Q: What does r2SCAN meta-GGA give for FeB-type titanium monosilicide (+1% biaxial strain in the (001) plane)?
A: The volume is 15 Å³ per atom.

Task: estimate the HSE06 hybrid DFT result for HfBe5 (space group P6/mmm).
Answer: volume 10 Å³ per atom

In the lab, VB2 (P6/mmm) shows a volume of 7.93 Å³/atom (295 K, diffraction).
Q: What does SevenNet-l3i5 (machine-learned potential) give for vanadium diboride (VB2) (space group P63/mmc)?
A: The volume is 8 Å³ per atom.

Measurements on SnPt3 (Pm-3m) find a volume of 16.00 Å³/atom (diffraction).
Task: estimate the vdW-DF-C09 result for L12 SnPt3 (space group Pm-3m).
Answer: volume 16 Å³ per atom

Q: What does r2SCAN meta-GGA give for CoLaSr (space group Cmcm)?
A: The volume is 34 Å³ per atom.

Q: What does HSE06 hybrid DFT give for TiHgCu2SSe3 (space group Cm)?
A: The volume is 23 Å³ per atom.

Q: What does DFT (PBEsol) give for Sn2ZnMg3O8 (space group R-3m)?
A: The volume is 11 Å³ per atom.

Q: What does DFT-LDA give for InSnTe3 (space group P-31m)?
A: The volume is 33 Å³ per atom.

Q: What does MACE-MPA-0 (machine-learned potential) give for InGa5As6 (space group P31m) (-1.5% uniaxial strain along [11-20])?
A: The volume is 25 Å³ per atom.

Q: What does r2SCAN meta-GGA give for Bi2Pd4Zr3As2 (space group I-42m)?
A: The volume is 22 Å³ per atom.

Task: estimate the DFT (PBEsol) result for PbNa2S2 (space group P-3m1).
Answer: volume 24 Å³ per atom

Q: What does r2SCAN meta-GGA give for Pt3PdTi4Ge4 (space group P-43m)?
A: The volume is 17 Å³ per atom.